First-principles data

Within r2SCAN+rVV10, Tl2HgO2 [C2/m, no. 12] is found to have a ρ of 9.96 g/cm³, an energy above the convex hull of competing phases of -4 meV atom⁻¹ and a cohesive energy per atom of 2.87 eV/atom.
Ba2BiSbO6 [R-3] was studied in r2SCAN+rVV10, where its E_form equals -2.3 eV/atom.
Within r2SCAN+rVV10, TiVCrAl [F-43m, no. 216] is found to have a max. atomic moment of 2.95 Bohr magnetons, a saturation magnetic polarisation Js of 0.00 T and an absolute spin polarisation at the Fermi level of 100 %.
OsO2 [I4/m, no. 87] (compare: structure) was studied in GGA-PBE, where its DFT-PBE atomic volume equals 11.72 A^3/atom and its formation energy (DFT-PBE) equals -0.807 eV/atom. Experiment gives OsO2 (P42/mnm) a volume of 10.75 Å³/atom (diffraction) and a formation enthalpy of -70.4 kcal/mol (298 K).